We ran DFT-LDA on AlBNP (space group P3m1) and found that its theoretical lowest direct bandgap is 1.347 eV.
When SrCd2N2 (space group P-3m1) is calculated with HSE06 hybrid DFT, the theoretical lowest direct bandgap is 0.484 eV.
When Ge3STe2 (space group Cm) is calculated with LC-ωPBE, the theoretical lowest direct bandgap is 4.598 eV.
When Sc2GaAl2N5 (space group R3m) (on the lattice of Sc2InAl2N5) is calculated with r2SCAN meta-GGA, the theoretical lowest direct bandgap is 1.981 eV.
We ran evGW@r2SCAN on wurtzite boron phosphide (space group P6_3mc) (+3% uniaxial strain along [11-20]) and found that its theoretical lowest direct bandgap is 3.461 eV. Measurements on BP (F-43m) find a smallest direct gap of 4.25 eV (film, photo- and electroreflectance).
We ran r2SCAN meta-GGA on Mg3Zn2S3Se2 (space group R3m) (at 3 GPa) and found that its theoretical lowest direct bandgap is 2.823 eV.
When gallium(II) sulfide (space group R-3m) (-1.5% uniaxial strain along [0001]) is calculated with r2SCAN+rVV10, the theoretical lowest direct bandgap is 2.001 eV. In the lab, GaS (3-layer polytype, R-3m) shows a band gap of 2.55 eV (film, room-temperature photoluminescence).
When Hg2ZnSe3 (space group P3m1) (at 8 GPa) is calculated with HSEsol, the theoretical lowest direct bandgap is 0.532 eV.